Calculated properties

Task: estimate the LDA result for rhombohedral ordered ZnSe0.2Te0.8 [R3m, #160].
Answer: average volume per atom 26 Å³ per atom

Task: estimate the GGA-PBEsol result for GeSi5N8 [Pm] (+2% biaxial strain in the (001) plane, other dimensions held) (remark: doubtful).
Answer: energy difference ΔE with respect to the unstrained lattice 14.05 meV per atom

Task: estimate the GGA-PBE result for YRh3B [Pm-3m] (on the lattice of LaRh3B).
Answer: density of states within about 0.2 eV of the Fermi energy 0.774 states/eV per atom, orientationally averaged unscreened plasma frequency 3.527 eV and ⟨ρλ⟩ (orientational average) 12.38 10⁻¹⁶ Ω m²

Q: What does PET-OMat-S (machine-learned potential) give for trigonal N3Sc2Y [P-3m1, #164]?
A: The ΔHf is -1.9 eV per atom.

Experimentally, CuInSe2 (chalcopyrite, I-42d) at ambient pressure has a density of 5.77 g/cm³. Experimentally, CuInSe2 (tetragonal, I-42d) at ambient pressure has a = 5.784 Å.
Q: What does GGA-PBEsol give for chalcopyrite CuInSe2 [I-42d] (at 2 GPa)?
A: The lattice parameter a is 5.709 Å, the lattice parameter c is 11.50 Å, the D_calc is 5.959 g/cc, the average nearest-neighbor distance ⟨dNN⟩ is 2.427 Å, the shortest center-to-vertex distance in the Cu coordination polyhedron is 2.370 Å and the largest Cu–ligand distance in the first coordination shell is 2.370 Å.

Task: estimate the LDA result for fluorite-type Al2Cu [Fm-3m] (-1% biaxial strain in the (001) plane).
Answer: density of states within about 0.2 eV of the Fermi energy 0.277 states/eV per atom, mean Fermi velocity ⟨vF⟩ 11.36 10⁵ m/s, energy difference ΔE with respect to the unstrained lattice 1.547 meV per atom and average in-plane stress (σxx + σyy)/2 (tensile > 0) -1.814 GPa

Q: What does LDA give for rhombohedral AlAsBiIn [R3m, #160] (remark: doubtful)?
A: The single-crystal elastic constant C44 is 23.25 GPa, the ν_VRH is 0.293, the vL (polycrystal) is 3.764 km s⁻¹, the polycrystalline transverse sound velocity is 2.037 km s⁻¹ and the elastic-constant Debye temperature TD is 220.1 K.

Experiment gives unstrained NaI (Fm-3m) a band gap of 5.9 eV.
Q: What does GW (G0W0@LDA) give for cubic sodium iodide [Fm-3m, #225] (-1.2% biaxial strain parallel to (001))?
A: The calculated band gap is 5.7 eV.

Q: What does PET-OMat-S (machine-learned potential) give for tetragonal niobium monoarsenide [I4_1md, #109]?
A: The Hill shear modulus is 86.40 GPa, the polycrystalline Young's modulus (Hill) is 219.9 GPa, the single-crystal elastic constant C11 is 258.3 GPa, the single-crystal elastic constant C12 is 153.2 GPa, the single-crystal elastic constant C13 is 108.1 GPa and the single-crystal elastic constant C33 is 213.1 GPa.

Task: estimate the PET-MAD-S 1.6 (machine-learned potential) result for monoclinic AlAs5BIn4P [Cm, #8] (remark: without LO-TO splitting).
Answer: highest Γ-point phonon frequency 567 cm-1

Q: What does GGA-PBE give for tetragonal OP2Si2 [I4/mmm, #139]?
A: The ΔHf is -0.7 eV per atom.

Task: estimate the MACE-MPA-0 (machine-learned potential) result for trigonal ordered Ga0.5Al0.5P0.5Sb0.5 [P3m1, #156] (remark: without LO-TO splitting).
Answer: highest Γ-point phonon frequency 407 cm-1

Task: estimate the PET-MAD-S 1.6 (machine-learned potential) result for monoclinic CGe2O6 [C2, #5].
Answer: average volume per atom 11 Å³ per atom

Task: estimate the r²SCAN result for orthorhombic AlAsBSb [Pmm2, #25].
Answer: density of states within about 0.2 eV of the Fermi energy 0.040 states/eV per atom

Q: What does GGA-PBEsol give for hexagonal BrK3Mo2O7 [P6_3/mmc, #194]?
A: The lattice parameter a is 5.978 Å, the lattice parameter c is 15.59 Å, the D_calc is 3.449 g/cc and the average nearest-neighbor distance ⟨dNN⟩ is 2.126 Å.

Q: What does LDA (VWN) give for orthorhombic Ge2TiV [Pmmm, #47] (at 6 GPa)?
A: The density of states within about 0.2 eV of the Fermi energy is 0.710 states/eV per atom.

Q: What does PBE+D3(BJ) give for hexagonal ordered Mo0.5W0.5PI [P-6m2, #187] (at 1 GPa)?
A: The calculated band gap is 0.0 eV.

Measurements on In4Te3 (Pnnm) find a volume of 31.62 Å³/atom (diffraction).
Task: estimate the rVV10 result for rhombohedral tetraindium tritelluride [R-3m, #166].
Answer: average volume per atom 32 Å³ per atom

Experiment gives KBr (Fm-3m) a highest zone-centre phonon of 115 cm⁻¹ (film, far-infrared transmission).
Q: What does GGA-PBE give for KBr [Fm-3m] (on the lattice of RbBr) (remark: without LO-TO splitting)?
A: The highest Γ-point phonon frequency is 68 cm-1.

Q: What does GGA-PBEsol give for tetragonal ordered CsGeCl1.5Br1.5 [P4mm, #99]?
A: The harmonic mean of the directional hole effective masses is 0.059 m_0.

Task: estimate the GGA-PBEsol result for monoclinic BeHgTe4Zn2 [C2, #5].
Answer: harmonic mean of the directional hole effective masses 0.185 m_0 and energy relative to the Pmm2 ordering with 29% unlike pairs 0.374 meV per atom

Q: What does GGA-PBEsol give for rhombohedral ordered Sn0.5Ge0.5 [R3m, #160] (-1.6% biaxial strain parallel to (0001))?
A: The lattice parameter a is 4.248 Å, the lattice parameter c is 53.84 Å, the D_calc is 5.663 g/cc, the average nearest-neighbor distance ⟨dNN⟩ is 2.579 Å, the shortest center-to-vertex distance in the Ge coordination polyhedron is 2.458 Å and the largest Ge–ligand distance in the first coordination shell is 2.656 Å.

Q: What does GGA-PBE give for monoclinic ordered Hf0.25Zr0.25Ti0.5GeSi [C2, #5] ([100] axis strained uniaxially by -2.4%)?
A: The calculated band gap is 0.0 eV.

Task: estimate the HSE06@PBE result for InGaSSe [R3m] (+1.5% uniaxial strain along [11-20]).
Answer: calculated band gap 1.4 eV

Task: estimate the MACE-MPA-0 (machine-learned potential) result for orthorhombic AlAsIn2P2 [Imm2, #44] ([010] axis strained uniaxially by -3%).
Answer: average volume per atom 25 Å³ per atom

Experiment gives HoK3O8V2 (P-3m1) a = 5.849, c = 7.574 Å (single crystal, 293 K, single-crystal X-ray diffraction).
Task: estimate the PBE+U result for glaserite-type HoK3O8V2.
Answer: lattice parameter a 5.999 Å and lattice parameter c 7.679 Å

Q: What does GGA-PBEsol give for tetragonal Fe2O6SnSr [P4/mmm, #123] (at 1.5 GPa)?
A: The magnetic moment per atom is 0.7 Bohr magnetons per atom.

Task: estimate the HSE result for tetragonal Al2LaLuO6 [I-42m, #121].
Answer: calculated lowest direct band-gap energy E_dir 5.396 eV

Task: estimate the GGA-PBE result for MnFeCo [I4mm] (remark: doubtful).
Answer: average volume per atom 11 Å³ per atom

Task: estimate the MACE-MPA-0 (machine-learned potential) result for TiFeH2 [Cmmm] (started as Cmmm).
Answer: ΔHf -0.3 eV per atom

Experiment gives RuS2 (Pa-3) a smallest direct gap of 1.85 eV.
Task: estimate the B3LYP result for pyrite-type ruthenium(IV) sulfide (relaxed from P1).
Answer: calculated lowest direct band-gap energy E_dir 2.623 eV

Measurements on HfGeO4 (I41/a) find a volume of 10.34 Å³/atom (diffraction).
Task: estimate the GGA-PBE result for orthorhombic hafnium germanate [Cmmm, #65].
Answer: average volume per atom 11 Å³ per atom